First-principles data

* Hf$_{20}$InC$_{16}$Sb$_{8}$ (No. 164): r2SCAN+rVV10 net magnetization 0.0 μB per atom
* SrAs$_{3}$ (No. 12): r2SCAN+rVV10 net magnetization 0.0 μB per atom
* Ba$_{3}$Fe$_{2}$O$_{8}$ (No. 12): r2SCAN+U net magnetization 0.0 μB per atom
* PbVO3 (P4mm): r2SCAN+rVV10 net magnetization 0.0 μB per atom
* hexagonal Fe$_{3}$Sn: r2SCAN meta-GGA net magnetization 2.0 μB per atom [experimental value: saturation moment per atom = 1.7 μB (single crystal, 2 K, SQUID magnetometry)]
* SrIr$_{2}$B$_{2}$ (No. 70): r2SCAN meta-GGA net magnetization 0.0 μB per atom
* Li$_{6}$MgTe$_{4}$ (No. 137): optB86b-vdW net magnetization 0.0 μB per atom
* ScZrN$_{2}$ (No. 141): revTPSS net magnetization 0.0 μB per atom
* HfTi$_{2}$Al (No. 139): r2SCAN meta-GGA net magnetization 0.0 μB per atom
* Y$_{3}$AlN (No. 221): r2SCAN meta-GGA net magnetization 0.0 μB per atom
* La$_{3}$V$_{2}$O$_{7}$ (No. 12): r2SCAN meta-GGA net magnetization 0.0 μB per atom
* Si$_{8}$O$_{17}$ (No. 25): r2SCAN meta-GGA net magnetization 0.0 μB per atom
* Y$_{2}$CrB$_{6}$ (No. 55): r2SCAN meta-GGA (remark: the magnetic order is undecided) net magnetization 0.0 μB per atom
* KSc$_{21}$B$_{24}$Sb$_{6}$N$_{6}$ (No. 189): r2SCAN meta-GGA net magnetization 0.0 μB per atom
* Sc$_{6}$SbSe$_{3}$ (No. 11): r2SCAN meta-GGA net magnetization 0.0 μB per atom
* Heusler Fe$_{2}$VGa: r2SCAN meta-GGA net magnetization 0.0 μB per atom
* Rh$_{2}$ZnTe (No. 225): r2SCAN meta-GGA net magnetization 0.0 μB per atom
* Pb$_{3}$Er$_{8}$Bi$_{5}$Te$_{24}$ (No. 8): r2SCAN+rVV10 (remark: 4f moments left out) net magnetization 0.0 μB per atom
* SnGe6As2 (P-3m1): r2SCAN+rVV10 net magnetization 0.0 μB per atom
* KNiH$_{9}$C$_{2}$O$_{10}$ (No. 2): r2SCAN+U (remark: the magnetic order is undecided) net magnetization 0.1 μB per atom
* Li$_{2}$TlCa$_{4}$InO$_{8}$ (No. 107): r2SCAN+rVV10 net magnetization 0.0 μB per atom
* YZrGe2 (Pbcm): r2SCAN+rVV10 net magnetization 0.0 μB per atom
* Hf3TeSe (I4mm): r2SCAN+rVV10 net magnetization 0.0 μB per atom
* CaPd$_{4}$Al (No. 65): r2SCAN meta-GGA net magnetization 0.0 μB per atom
* Ca$_{2}$CrN$_{3}$ (No. 15): r2SCAN meta-GGA net magnetization 0.0 μB per atom
* Ba$_{2}$Sc$_{2}$(B$_{2}$O$_{5}$)(BO$_{3}$)$_{2}$ (No. 2): PBE0 net magnetization 0.0 μB per atom
* CsTaWN$_{4}$ (No. 164): r2SCAN+rVV10 net magnetization 0.0 μB per atom
* RhTlInPb (No. 20): r2SCAN meta-GGA net magnetization 0.0 μB per atom
* MgV3O7 (Pnma): r2SCAN+U (remark: the magnetic order is undecided) net magnetization 0.0 μB per atom
* BaBe$_{13}$ (No. 226): r2SCAN meta-GGA net magnetization 0.0 μB per atom
* TlBa$_{6}$TiRu$_{4}$O$_{18}$ (No. 164): r2SCAN+rVV10 (remark: the magnetic order is undecided) net magnetization 0.0 μB per atom
* Sr$_{7}$EuMg$_{8}$O$_{16}$ (No. 6): r2SCAN meta-GGA (remark: the magnetic order is undecided) net magnetization 0.2 μB per atom